Within r²SCAN+rVV10, a neutral Zn vacancy (VZn) in ZnCdO2 (Pmn2_1, #31) (32 atoms per supercell, pure elements as reference) (remark: doubtful: it includes the strain energy of another functional's geometry) is found to have a defect formation energy of 6.4 eV. a (110)-oriented Heusler FeCo2Si surface (thickness t = 7.9 Å) was studied in GGA-PBE, where its calculated band gap equals 0.0 eV. a (100)-oriented Ag2SrSi2 surface (I4/mmm, #139) (thickness t = 4.4 Å) was studied in GGA-PBE, where its surface energy equals 0.9 J/m². hafnium zirconate (Pc, #7) was studied in GGA-PBE, where its calculated smallest direct gap equals 4.285 eV. Si substituting for Al in AlBN2 (P-4m2) (1 in 8) was studied in LAK, where its calculated widest gap near the Fermi level equals 3.998 eV and its calculated gap between filled and empty levels equals 0.000 eV. The (110) surface of FeCo2Pt (Pmmm) (8.4 Å film) was studied in GGA-PBE, where its density of states within about 0.2 eV of the Fermi level equals 0.949 states/eV per atom, its spin polarisation near the Fermi level equals -62.70 % and its largest spin moment on one atom equals 2.882 μB. Within GGA-PBEsol, a (001)-oriented t-lanthanum orthoniobate surface (thickness t = 5.7 Å) is found to have an electron affinity of 2.6 eV. SnPbSSe (R3m, #160) was studied in GGA-PBEsol, where its lattice constant a equals 4.182 Å, its lattice constant c equals 20.49 Å, its density equals 7.014 g/cm³, its mean distance to the nearest neighbour equals 2.921 Å and its shortest distance between two atoms equals 2.881 Å. Within HSE06@PBE, the (100) surface of Ag3PS4 (Pmn21) (3.8 Å film) is found to have a calculated band gap of 2.9 eV. In experiments on bulk Ag3PS4 (Pmn21), the band gap is 2.43 eV (powder, diffuse reflectance). The (111) surface of VAg3 (Pm-3m) (7.2 Å film) was studied in GGA-PBE, where its net moment equals 0.9 μB per atom. An ultrathin sheet of Ti2Te2P was studied in GGA-PBEsol, where its work function equals 5.0 eV. Within GGA-PBEsol, a (11-20)-oriented GaIn2P3 surface (P3m1, #156) (thickness t = 4.1 Å) is found to have a mean distance to the nearest neighbour of 2.389 Å, a distance between the film's outermost nuclei of 2.657 Å and a shortest distance between two atoms of 2.286 Å.